DFT results

crystal	symmetry	case	method	remark	result	lab value
Co₆TiGe₆	P6/mmm	(11-20) in-plane biaxial strain of -1.2%	CHGNet 0.3.0 (machine-learned potential)	-	strain energy 1.788 meV per atom; average in-plane stress (tensile positive) -1.977 GPa	-
SbGaSe₂Te	R3m	-	DFT-LDA	doubtful: it includes the strain energy of another functional's geometry	formation energy -0.25 eV/atom	-
CaPbRu2O6	Imm2	on the lattice of SrPbRu2O6	DFT (PBE)	-	net magnetization 0.35 μB per atom	-
ZrTi2TaVN5	Imm2	-	DFT (PBE)	-	density of states N(E) averaged over approximately E_F ± 0.2 eV 0.512 states/eV per atom; near-E_F spin polarization 17.41 %; maximum site-projected spin moment 1.070 Bohr magnetons	-
rock-salt TiN	Fm-3m	+2% biaxial strain in the (001) plane	DFT (PBEsol)	-	density ρ 5.353 g/cm^3; mean nearest-neighbour distance 2.085 Å; min. N–1NN distance 2.085 Å; maximum distance from N to its first-shell neighbors 2.145 Å; out-of-plane strain normal to (001) -0.851 %	unstrained TiN (cubic, Fm-3m): density = 5.4 g/cm³ (293 K)
Mg₂H₂O₃	-	2D slab, +1.5% equibiaxial in-plane strain	DFT (PBE)	-	strain energy 2.863 meV per atom; mean normal membrane stress (tension positive) 2.555 N/m	-
HgCdTe₂	R3m	-	r2SCAN meta-GGA	-	cell volume per atom 35.4 Å^3/atom	-
Ge2SSe	-	sheet, +2.4% biaxial strain in its plane	PET-OMat-S (machine-learned potential)	-	strain energy 6.378 meV per atom; mean normal membrane stress (tension positive) 0.926 N/m	-
CsCl-type ZrCu	-	ε_[110] = -0.8%, uniaxial	DFT (PBE)	-	density of states N(E) averaged over approximately E_F ± 0.2 eV 1.279 states/eV per atom; average Fermi velocity 3.026 10⁵ m/s; near-E_F spin polarization -8.10 %; maximum site-projected spin moment 0.167 Bohr magnetons; strain energy 0.381 meV per atom; uniaxial stress σ (positive in tension) -0.708 GPa	-
ReWS₂Se₂	P-6m2	+1.6% biaxial (11-20) strain at constant perpendicular cell length	PBE+D3(BJ)	-	mean nearest-neighbour distance 2.474 Å; min. W–1NN distance 2.413 Å; maximum distance from W to its first-shell neighbors 2.423 Å	-
MnBaSb₂	I4/mmm	(001) in-plane biaxial strain of +2%	DFT-LDA	-	maximum site-projected spin moment 3.624 Bohr magnetons	MnBaSb2 (I4/mmm): ordered moment = 3.95 μB (for Mn, at 4 K, by neutron diffraction, on a single crystal)
cubic Laves phase Al₂Lu	-	at the lattice parameters of ScAl₂	r2SCAN meta-GGA	-	bulk modulus K 114 GPa	-